Computed values

InN in F-43m by SevenNet-l3i5 (machine-learned potential) => volume 16.2 Å³/atom [experiment: InN (P63mc): volume = 15.39 Å³/atom (diffraction)]
Zn3PbSn2As6 in P-4m2 by PET-MAD-S 1.6 (machine-learned potential) => volume 25.8 Å³/atom
Th2SiGeO8 in I-4m2 by PBEsol => volume 13.8 Å³/atom
rhombohedral SrTaO₃ in No. 166 by MACE-MPA-0 (machine-learned potential) => volume 13.4 Å³/atom